DFT results

HfTaNbC3 (I4mm) by DFT-PBEsol => formation energy -0.79 eV per atom
zinc-blende BP (F-43m) by DFT-r2SCAN => calculated smallest direct gap 3.595 eV; vs measured: BP (F-43m): smallest direct gap 4.25 eV (film, photo- and electroreflectance)
WRuN (R3m) by SevenNet-l3i5 (machine-learned potential) => formation energy 0.23 eV per atom
YNiBC (P4/nmm) by DFT-PBEsol => resistivity from phonons at 300 K (in the basal plane) 15.49 μΩ cm, resistivity from phonons at 300 K (along c) 16.36 μΩ cm, electron-phonon coupling constant λ 0.188, electrons' mean free path at 300 K 16.80 nm
3C-silicon carbide, under 5 GPa pressure by PW91 => electron effective mass 0.28 electron masses; vs measured: SiC (zincblende, F-43m) at ambient pressure: electron mass 0.31 m_e
calcite-type cadmium carbonate by DFT-PBE => calculated band gap 2.84 eV
lithium azide (R-3m) by DFT-PBEsol (remark: without LO-TO splitting) => highest zone-center phonon 2277 cm⁻¹; vs measured: LiN3 (C2/m): highest zone-centre phonon 2092 cm⁻¹ (infrared-active asymmetric azide stretch)
V3Co (Pm-3n) by DFT-r2SCAN (remark: without LO-TO splitting) => highest zone-center phonon 379 cm⁻¹